r²SCAN gives the (1 0 -1) face of F7Li4Sc (space group P-1, triclinic) a surface formation energy of 0.14 J/m².
r²SCAN predicts that the (1 2 0) face of orthorhombic gadolinium aluminate has a surface formation energy of 1.73 J/m².
spin-polarised G0W0 from HSE06 gives mcconnellite (cuprous chromite) an onset of empty d states above E_C in HSE06-based G0W0 of 0.00 eV.
r²SCAN predicts that LaSi5 (space group C2/m) has a volume per atom of 21.0 Å³/atom.
r²SCAN predicts that NbMnP (space group Pnma) has a calculated band gap E_g of 0.00 eV.
r²SCAN gives β-BaHfO8P2 a magnetization M of 0.00 μB per atom.
r²SCAN gives CuFe3Pd4 (space group P4/mmm, tetragonal) a magnetization M of 1.35 μB per atom.
r²SCAN+rVV10 predicts that Mo2S3Te (space group P3m1, trigonal) has a magnetization M of 0.00 μB per atom.
r²SCAN gives BaCo2Ge2 (space group I4/mmm, tetragonal) a B_0 of 58 GPa.
r²SCAN predicts that C2NbTi (space group R-3m, rhombohedral) has a volume per atom of 10.7 Å³/atom.
derived from the RPA on the spins' coupling (on r²SCAN+U's orbitals) gives Cr3FeMn2O8 (space group R-3m, rhombohedral) an energy gain of the best antiparallel spin arrangement over parallel alignment in the random phase approximation of 62 meV per magnetic atom.
r²SCAN predicts that CeRh2B2C (space group I4/mmm) has a B_0 of 206 GPa.
HSE gives CdGe2MgP4 (space group I-4, tetragonal) a calculated band gap E_g of 2.18 eV.
HSE gives Bi2Se6Sn3 (space group Pnma, orthorhombic) a calculated band gap E_g of 0.55 eV.
r²SCAN gives B2Ga2Mn5 (space group Cmce, orthorhombic) a B_0 of 124 GPa.
r²SCAN+rVV10 gives Al2O7Si2 (space group C2/c, monoclinic) a ΔE_f of -3.19 eV/atom. Experiment gives Al2O7Si2 (metakaolinite) a formation enthalpy of -792.7 kcal/mol (298 K).
r²SCAN predicts that CeRu4Sb12 (space group Im-3) has a magnetization M of 0.00 μB per atom.
r²SCAN gives alpha-Zn2V2O7 (space group C2/c) a ΔE_f of -2.25 eV/atom.
r²SCAN gives the (0 0 1) face of FeNb4P (space group I422, tetragonal) a surface formation energy of 2.48 J/m².
r²SCAN predicts that the (1 3 1) face of Hf6N5 (space group C2/m, monoclinic) has a surface formation energy of 1.63 J/m².
HSE gives CsCdAs (space group P4/nmm) a calculated lowest direct bandgap of 0.89 eV.
r²SCAN predicts that Cr3Si-type GeV3 (ISPIN = 1) has a volume per atom of 13.3 Å³/atom. Experiment gives GeV3 (Pm-3n) a volume of 13.65 Å³/atom (diffraction).
r²SCAN gives Co3Fe2Mn (space group P-3m1, trigonal) a magnetization M of 2.33 μB per atom.
r²SCAN gives AsCrTi (space group P-62m, hexagonal) a magnetization M of 0.70 μB per atom.